Calculated properties

HSE06 run on Mg4ZnSn3 (1 1 0) (P4/mmm), 9.1 Å slab (remark: doubtful) finished: electronic density of states near the Fermi level (within about 0.2 eV) = 0.221 states/eV per atom
PBEsol run on Ca3CrN3 (Cmcm) finished: electronic density of states near the Fermi level (within about 0.4 eV) = 0.422 states/eV per atom, degree of spin polarisation around E_F = 28.51 %
r²SCAN+D3(BJ) run on Zr2Sn3S10 (P-3m1), neutral point defect V(Sn) (site 2 of 2), 45-atom cell, chemical potentials of the pure elements finished: formation energy E_f = 3.62 eV
HISS run on LaPtGa3 (I4mm), (100) surface, 6.5 Å film finished: work function φ = 4.07 eV
SCAN+rVV10 run on ilmenite-type ZnSiO3 (R-3), point defect Ni(Zn), substitution level 1/8 (remark: doubtful: it includes the strain energy of another functional's geometry) finished: ΔE_sub = 0.61 eV
r2SCAN run on ScInMnSe3 (1 1 0) (Cmcm), 11.1 Å slab (remark: not the ground state) finished: electronic density of states near the Fermi level (within about 0.2 eV) = 0.091 states/eV per atom, degree of spin polarisation around E_F = -46.54 %, highest spin magnetic moment among all atomic sites = 4.223 μB
PBEsol run on RhPd14Ag (Amm2), neutral point defect Rh(Pd) (site 3 of 7), 48-atom cell, chemical potentials of the pure elements finished: formation energy E_f = 0.25 eV
HSE06 run on TaNbMnB4 (0 1 0) (Imm2), 6.4 Å slab finished: electronic density of states near the Fermi level (within about 0.2 eV) = 0.254 states/eV per atom, degree of spin polarisation around E_F = 26.55 %, highest spin magnetic moment among all atomic sites = 3.802 μB
LDA run on CsRb2BiF6 (R3), neutral point defect H(i), 40-atom cell, chemical potentials of the pure elements (remark: doubtful: it includes the strain energy of another functional's geometry) finished: formation energy E_f = 1.27 eV
PBEsol+DMFT run on CrPt2Pd (P4/mmm), Mn substituting for Cr, 1 in 8 finished: largest persistent d-electron local moment in the paramagnet = 3.988 μB, maximum equal-time d-shell moment = 4.086 μB
r²SCAN+SOC run on ZrS2 (0 0 1) (Fd-3m), 7.7 Å slab finished: ionization potential = 5.99 eV [lab value: ZrS2 (P-3m1): ionisation energy 6.9 eV (single crystal, (001) face, photoemission threshold)]
r²SCAN+rVV10 run on LiFeSi2O6 pyroxene (C2/c) (remark: not the ground state) finished: highest spin magnetic moment among all atomic sites = 4.050 μB
r2SCAN run on Fr4Na3AgS4 (C2/m) finished: mass per unit volume = 4.542 g/cm^3, mean nearest-neighbor separation = 2.839 Å, unit-cell parameter a = 16.38 Å, unit-cell parameter b = 7.161 Å, unit cell dimension c = 8.622 Å, β (conventional cell) = 120.1 degrees
AM05 run on MgHgI2 (R-3m) finished: calculated band-gap energy = 2.78 eV
optPBE-vdW run on Nb3MoRu (0 0 1) (Cmcm), 9.0 Å slab finished: electronic density of states near the Fermi level (within about 0.2 eV) = 0.828 states/eV per atom
HSE06 run on CuZn3Ga (0 1 0) (Cmcm), 17.2 Å slab finished: calculated band-gap energy = 0.00 eV
LDA run on La8SbP3Te4 (R-3m), neutral point defect V(P), 32-atom cell, chemical potentials of the pure elements (remark: doubtful: it includes the strain energy of another functional's geometry) finished: formation energy E_f = 4.18 eV
TM run on LaPtAuAl5 (1 0 0) (Imm2), 8.3 Å slab (remark: doubtful: it includes the strain energy of another functional's geometry) finished: E_surf = 1.47 J/m2
PET-OMAD-S (machine-learned potential) run on YAl3C3 (P63/mmc), Ge substituting for Al (3-fold site), 1 in 24 finished: ΔE_sub = 1.59 eV
rev-vdW-DF2 run on Ag3Cu2Al2 (R3m), point defect Rh(Cu) (next to 6 Ag and 6 Cu), substitution level 1/8 finished: electronic density of states near the Fermi level (within about 0.4 eV) = 0.323 states/eV per atom
r2SCAN run on La8GeSe4S3 (R-3m), neutral point defect V(Se) (site 1 of 2), 32-atom supercell finished: electronic density of states near the Fermi level (within about 0.4 eV) = 0.534 states/eV per atom
r2SCAN run on Ti2Co3NiSi4 (C222) finished: electronic density of states near the Fermi level (within about 0.4 eV) = 0.608 states/eV per atom
r2SCAN run on Cu3In (P63/mmc), point defect Mg(In), substitution level 1/6 finished: unit-cell parameter a = 5.426 Å, unit cell dimension c = 4.308 Å, average of the 12 shortest interatomic distances from the doping site = 2.691 Å, relative variation of the volume per atom = -0.957 %
PET-OMat-S (machine-learned potential) run on Sc2Hf5ZrN8 (I4/mmm) finished: K_0 = 240 GPa